{"compound": "InGa3Te3S", "space_group": "P3m1", "method": "r2SCAN+D3(BJ)", "volume [Å³/atom]": 29.5}
{"compound": "Cs2PtF2Br2", "space_group": "Pmm2, #25", "method": "SevenNet-0 (machine-learned potential)", "volume [Å³/atom]": 35.1}
{"compound": "Pb2Ge3C", "space_group": "Cm, #8", "method": "HSE12s", "volume [Å³/atom]": 23.6}
{"compound": "ZnHfN2", "space_group": "R-3m, #166", "method": "DFT-PBEsol", "volume [Å³/atom]": 10.9}
{"compound": "Zr2RhZn", "space_group": "Fm-3m, #225", "method": "optPBE-vdW", "volume [Å³/atom]": 18.5}
{"compound": "PtPd", "space_group": "P63/mmc, #194", "method": "EAM (force field)", "volume [Å³/atom]": 14.8}
{"compound": "NaLuPo2", "space_group": "R-3m, #166", "method": "r2SCAN+D3(BJ)-ATM+SOC", "volume [Å³/atom]": 32.4}
{"compound": "Pt2Au", "space_group": "I4/mmm", "method": "OFR2", "volume [Å³/atom]": 15.8}
{"compound": "orthorhombic platinum monogermanide", "experiment": "volume 16.14 Å³/atom (diffraction)", "method": "r2SCAN+D3(BJ)-ATM", "volume [Å³/atom]": 16.3}
{"compound": "Sr2Pd3", "space_group": "Immm, #71", "method": "HISS", "volume [Å³/atom]": 23.7}
{"compound": "NiGe (nickel germanide)", "space_group": "P213, #198", "experiment": "NiGe (Pnma): volume 13.40 Å³/atom (diffraction)", "method": "DFT-HSE06", "volume [Å³/atom]": 12.7}
{"compound": "Ba3SiSe3SO", "space_group": "Cm", "method": "DFT-PBEsol", "volume [Å³/atom]": 28.8}
{"compound": "TlPF6 (thallium hexafluorophosphate)", "space_group": "R-3m, #166", "experiment": "TlPF6 (Pa-3): volume 15.64 Å³/atom (diffraction)", "method": "DFT-PBEsol", "volume [Å³/atom]": 15.0}
{"compound": "LaYCN2O2", "space_group": "P3m1, #156", "system": "at 10 GPa", "method": "DFT-HSE06", "volume [Å³/atom]": 14.1}
{"compound": "TiSn2Se6", "space_group": "C2/m", "method": "rVV10", "volume [Å³/atom]": 25.7}
{"compound": "Pb6SnSe7", "space_group": "R-3m, #166", "method": "GFN1-xTB (tight binding)", "volume [Å³/atom]": 25.4}